Calculated properties

Q: What does r²SCAN give for CaMg2N2 (P-3m1)?
A: The volume is 13.1 Å^3/atom.

Q: What does r²SCAN give for La3Mg3Ir2In (P-62m)?
A: The volume is 24.1 Å^3/atom.

Task: estimate the r²SCAN result for Pr3Si2O7Cl3 (P2_1).
Answer: volume 16.1 Å^3/atom
Measurements on Pr3Si2O7Cl3 (P21) find a volume of 15.72 Å³/atom (diffraction).

Q: What does r²SCAN give for Pa2PoO7 (R-3m)?
A: The volume is 13.5 Å^3/atom.

Q: What does r²SCAN give for Zr2PdN (Cmcm)?
A: The volume is 15.5 Å^3/atom.

Q: What does r2SCAN+U give for FeVMoO7 (P-1)?
A: The volume is 14.4 Å^3/atom.
In the lab, it shows a volume of 14.30 Å³/atom (153 K, diffraction).

Task: estimate the r²SCAN result for Heusler Ru2TiAl (Fm-3m).
Answer: volume 13.9 Å^3/atom

Q: What does r²SCAN give for TaPdGe (Pnma)?
A: The volume is 15.8 Å^3/atom.

Task: estimate the r2SCAN+rVV10 result for TlAgPdBr5 (C2/c).
Answer: volume 30.2 Å^3/atom

Task: estimate the r2SCAN+rVV10 result for Cs2KNp3S8 (R3m).
Answer: volume 33.4 Å^3/atom

Task: estimate the r2SCAN+U result for YCd2NpO6 (R3).
Answer: volume 14.3 Å^3/atom

Task: estimate the r2SCAN+rVV10 result for RbSrGeCl5 (C2/c).
Answer: volume 32.2 Å^3/atom

Task: estimate the r²SCAN result for Sc3GaS6 (Cmc2_1).
Answer: volume 19.9 Å^3/atom

Task: estimate the r²SCAN result for Ca2Mg3Au2In (Cm).
Answer: volume 23.7 Å^3/atom

Q: What does r²SCAN give for LaPdAuSi2 (I-4m2)?
A: The volume is 18.9 Å^3/atom.

Q: What does r2SCAN+rVV10 give for KSnSe3 (P-1)?
A: The volume is 30.6 Å^3/atom.

Q: What does r²SCAN give for Hf9Re4Si (P63/mmc)?
A: The volume is 19.5 Å^3/atom.

Q: What does r²SCAN give for GeAs2O7 (P-1)?
A: The volume is 13.0 Å^3/atom.

Q: What does r²SCAN give for Rb2NpF8 (I4/mmm)?
A: The volume is 21.9 Å^3/atom.

Q: What does r²SCAN give for LaPdGe3 (I4mm)?
A: The volume is 20.3 Å^3/atom.

Q: What does r²SCAN give for Na2Mn2TiSe6 (C2/m)?
A: The volume is 23.1 Å^3/atom.

Q: What does r²SCAN give for Nb2Fe3Al (P6_3/mmc)?
A: The volume is 13.9 Å^3/atom.

Q: What does r²SCAN give for Pd5HgAs (P4/mmm)?
A: The volume is 16.3 Å^3/atom.

Task: estimate the r²SCAN result for BaRh2AsP (Cmcm).
Answer: volume 20.7 Å^3/atom